First-principles data

Task: estimate the r2SCAN+rVV10 result for NiAs-type titanium monosulfide (biaxially strained by -1.6% in the (10$\bar{1}$0) plane).
Answer: atomic volume 15 A^3/atom
In the lab, unstrained TiS (P63/mmc) shows a volume of 15.18 Å³/atom (diffraction).

Q: What does HSE06 give for AgCu$_3$Nb$_6$ in #38 (biaxially strained by -0.75% in the (010) plane)?
A: The DOS within ~0.2 eV of E$_F$ is 0.446 states/eV per atom, the ΔE vs. the undeformed cell is 1.697 meV per atom and the half-trace of the in-plane stress tensor (compression negative) is -2.380 GPa.

Q: What does r2SCAN give for V2Al2Zn in P-1 (remark: doubtful: the cell and its end members may not have kept one structure)?
A: The formation energy referenced to the C2/m phases of V$_2$Al$_3$ and V$_2$Zn$_3$ is 32.5 meV per atom.

Q: What does PBEsol give for CdMg3SeTe3 in R3m (at 2 GPa)?
A: The lowest Γ-point phonon frequency excluding acoustic modes (imaginary reported as negative) is 23.44 cm-1.

Task: estimate the optB86b-vdW result for MoNbW$_8$ in #2.
Answer: ΔH$_f$ 0.0 eV/atom

Q: What does PET-MAD-S 1.6 (machine-learned potential) give for GaHf$_5$N$_4$ in #87 (pressurized to 6 GPa) (remark: without LO-TO splitting)?
A: The highest-frequency Γ mode without LO–TO splitting is 528 cm-1.

Task: estimate the LDA result for BiIn$_6$Ca$_3$Sb$_2$ in #12.
Answer: DOS within ~0.4 eV of E$_F$ 0.416 states/eV per atom

Q: What does GFN1-xTB (tight binding) give for Ag$_4$NaBr$_5$ in #139?
A: The atomic volume is 25 A^3/atom.

Q: What does rSCAN give for TlRbSe in F-43m?
A: The ΔH$_f$ is -0.8 eV/atom.

Q: What does LDA give for ZnMgO$_2$ in #31 (biaxially strained by +0.8% in the (001) plane)?
A: The atomic volume is 12 A^3/atom.

Q: What does r2SCAN give for Mg$_2$Zn$_3$STe$_4$ in #160?
A: The atomic volume is 29 A^3/atom.

Q: What does PET-MAD-S 1.6+D3(BJ) (machine-learned potential) give for Ag$_2$Ba$_2$SeTeCl$_2$ in #99 (remark: without LO-TO splitting)?
A: The highest-frequency Γ mode without LO–TO splitting is 226 cm-1.

Task: estimate the PBEsol result for Na2Cd2SSe2 in C2/m.
Answer: lowest Γ-point phonon frequency excluding acoustic modes (imaginary reported as negative) 52.27 cm-1

Task: estimate the PET-OMat-S (machine-learned potential) result for Nb3Mo3PtAl in Pmm2.
Answer: ΔH$_f$ -0.3 eV/atom

Task: estimate the HSE06 result for CdRbP in #129.
Answer: calculated minimum vertical band gap 1.145 eV

Task: estimate the LDA result for NiV$_5$ in #2.
Answer: DOS within ~0.4 eV of E$_F$ 1.121 states/eV per atom